We ran PBE on nickel monophosphide (NiP) [P63/mmc, #194] (remark: without LO-TO splitting) and found that its highest zone-center phonon frequency is 316 cm-1. We ran PBEsol on SnGaKO4 [P63, #173] (remark: without LO-TO splitting) and found that its highest zone-center phonon frequency is 885 cm-1. Measurements on InN (F-43m) find a highest zone-centre phonon of 457 cm⁻¹ (film, Raman scattering). When cubic indium nitride (-1.5% [110] uniaxial strain) is calculated with PET-OMat-S (machine-learned potential) (remark: without LO-TO splitting), the highest zone-center phonon frequency is 443 cm-1. When GaAlSc2Zn2O8 [Pm, #6] is calculated with MACE-MPA-0 (machine-learned potential) (remark: without LO-TO splitting), the highest zone-center phonon frequency is 655 cm-1.